BiSbNb$_2$O$_8$ in I$\bar{4}$ / r2SCAN+D3(BJ)-ATM / direction-averaged hole mass m$_h$ (harmonic mean) 1.543 m_e / ω$_{max}$(Γ) of the simulation cell 776.9 cm-1
CsScS2 in P-3m1 / r2SCAN / direction-averaged hole mass m$_h$ (harmonic mean) 0.537 m_e
Zn$_4$Se$_2$STe in Pm / rVV10 (remark: doubtful) / direction-averaged hole mass m$_h$ (harmonic mean) 0.308 m_e
SrGe$_2$Br$_3$Cl$_3$ in Cm / r2SCAN+rVV10 / direction-averaged hole mass m$_h$ (harmonic mean) 1.250 m_e / ω$_{max}$(Γ) of the simulation cell 219.6 cm-1
CsSc$_2$F$_7$ in Cmmm / optB88-vdW / direction-averaged hole mass m$_h$ (harmonic mean) 2.844 m_e
magnesium hexafluorostannate in P312 / HSE06 (remark: doubtful) / direction-averaged hole mass m$_h$ (harmonic mean) 3.492 m_e
Mg$_2$SnSiAs$_4$ in I$\bar{4}$ / r2SCAN / direction-averaged hole mass m$_h$ (harmonic mean) 0.299 m_e
KInSi$_2$O$_6$ in C2/c / r2SCAN (remark: doubtful) / direction-averaged hole mass m$_h$ (harmonic mean) 2.892 m_e
ZnCdAt4 in I-4, 1 + 1 superlattice / mTASK / direction-averaged hole mass m$_h$ (harmonic mean) 0.726 m_e
KRhSe2 in R-3m / revTPSS / direction-averaged hole mass m$_h$ (harmonic mean) 1.243 m_e
MgZn$_4$S$_3$Se$_2$ in R3m / r2SCAN / direction-averaged hole mass m$_h$ (harmonic mean) 0.446 m_e
Ba2ZnO2ClBr in I4mm / PBEsol / direction-averaged hole mass m$_h$ (harmonic mean) 0.744 m_e / polycrystalline shear modulus in the Voigt-Reuss-Hill approximation 24.39 GPa / E$_{VRH}$ 62.17 GPa / elastic tensor component C$_{11}$ 97.62 GPa / elastic tensor component C$_{12}$ 70.59 GPa
magnesium metasilicate in C2/m / PBEsol / direction-averaged hole mass m$_h$ (harmonic mean) 2.542 m_e / polycrystalline shear modulus in the Voigt-Reuss-Hill approximation 84.71 GPa / E$_{VRH}$ 210.6 GPa / ν$_{VRH}$ 0.243 / isotropic aggregate V$_P$ 8.662 km/s; vs experiment: MgSiO3 (Pbca): Poisson's ratio = 0.215 (295 K, Voigt-Reuss-Hill average of measured elastic constants); MgSiO3 (bridgmanite, Pnma): shear modulus = 184.2 GPa; MgSiO3 (perovskite, Pnma): longitudinal speed of sound = 10.7 km/s (300 K); MgSiO3 (phase not stated): Young's modulus = 90 GPa (ceramic)
CdHgZnS3 in P3m1 / r2SCAN / direction-averaged hole mass m$_h$ (harmonic mean) 0.290 m_e
Mg$_2$Sc$_2$S$_2$Se$_3$ in P$\bar{3}$m1 / rVV10 / direction-averaged hole mass m$_h$ (harmonic mean) 0.662 m_e / polycrystalline shear modulus in the Voigt-Reuss-Hill approximation 9.03 GPa / E$_{VRH}$ 25.05 GPa / elastic tensor component C$_{11}$ 66.60 GPa / elastic tensor component C$_{12}$ 28.44 GPa
Sr$_2$CAs$_2$ClBr in Cm / LDA / direction-averaged hole mass m$_h$ (harmonic mean) 0.538 m_e
CsNaMg$_2$Sb$_2$ in P$\bar{3}$m1 / PBEsol / direction-averaged hole mass m$_h$ (harmonic mean) 0.631 m_e / polycrystalline shear modulus in the Voigt-Reuss-Hill approximation 15.81 GPa / E$_{VRH}$ 38.97 GPa / elastic tensor component C$_{11}$ 57.43 GPa / elastic tensor component C$_{12}$ 18.43 GPa
rhombohedral Ca2AuN in R-3m, no. 166 / LDA (remark: doubtful) / direction-averaged hole mass m$_h$ (harmonic mean) 2.076 m_e
Ca$_4$AsPF$_2$ in Pmm2 / PBEsol / direction-averaged hole mass m$_h$ (harmonic mean) 0.314 m_e / polycrystalline shear modulus in the Voigt-Reuss-Hill approximation 32.29 GPa / E$_{VRH}$ 81.43 GPa / ω$_{max}$(Γ) of the simulation cell 331.1 cm-1 / mixing energy relative to Ca$_2$PF and Ca$_2$AsF in the Pmmn structure 1.752 meV per atom / ν$_{VRH}$ 0.261
Cs$_3$PS$_4$ in I$\bar{4}$3m / TASK / direction-averaged hole mass m$_h$ (harmonic mean) 2.790 m_e
Mg2CdSe2Te in Cmc21 / TASK / direction-averaged hole mass m$_h$ (harmonic mean) 0.702 m_e
CaNbNO2 in P4mm / rSCAN (remark: doubtful) / direction-averaged hole mass m$_h$ (harmonic mean) 1.104 m_e
In2Al3As3P2 in R3m / PBEsol / direction-averaged hole mass m$_h$ (harmonic mean) 0.204 m_e
K$_2$Ca$_2$AsP in P$\bar{4}$m2 / TASK (remark: doubtful) / direction-averaged hole mass m$_h$ (harmonic mean) 1.821 m_e